Simulation summary

Crystal & Space group & System & Functional & Remark & Result & observed \\
\hline
PbHg$_3$Te$_4$ & P$\bar{4}$3m & - & DFT-HSE06 & - & mean atomic volume 38.6 Å³/atom & - \\
InSnBi & I4mm & - & SCAN+rVV10 & doubtful: it relaxed to a cell whose proportions differ from the given one's by over 8% & density of states within about 0.2 eV of the Fermi energy 0.529 states/eV per atom; mean carrier speed at the Fermi energy 10.74 10⁵ m/s & - \\
Nb$_3$Mn$_5$Co$_3$Zn & P3m1 & - & HSE12s & - & magnetic moment per atom 1.55 μB per atom & - \\
orthorhombic BaSi2 & Pnma & +2.4% biaxial strain in the (100) plane & evGW@r2SCAN & - & calculated direct band gap 1.615 eV & BaSi2 (Pnma): smallest direct gap 1.39 eV (film, 500 nm, 295 K, direct absorption edge from photocurrent spectrum) \\
Al2SSeTe & Cm & - & DFT-PBEsol & - & mean atomic volume 25.9 Å³/atom & - \\
Na2Ga2GeSn & P-6m2 & - & r2SCAN+SOC & - & mean atomic volume 21.0 Å³/atom & - \\
VRe8 & I4/mmm & - & DFT-r2SCAN & doubtful: it includes the strain energy of another functional's geometry & E$_f$ 0.10 eV/atom & - \\
Y$_5$ScIr$_3$Pd$_3$ & Imm2 & - & r2SCAN+SOC & - & E$_f$ -0.93 eV/atom & - \\
NiAgPd$_2$In$_2$ & P3m1 & in the unit cell of NiAgCu$_2$In$_2$ & HSEsol & - & calculated band gap E$_g$ 0.00 eV & - \\
V12Cu3Ni & I4/mmm & - & DFT-HSE06 & - & density of states within about 0.4 eV of the Fermi energy 0.794 states/eV per atom & - \\
B$_2$S$_2$O$_9$ & C2 & - & r2SCANh & - & calculated direct band gap 9.191 eV & - \\
BeHgSiSe$_4$ & I$\bar{4}$ & in the unit cell of BeHgGeSe$_4$ & DFT-r2SCAN & - & Voigt–Reuss–Hill shear modulus 24.62 GPa; Hill-averaged Young's modulus 61.47 GPa; c$_{11}$ 63.05 GPa; c$_{12}$ 25.56 GPa; c$_{13}$ 32.15 GPa & - \\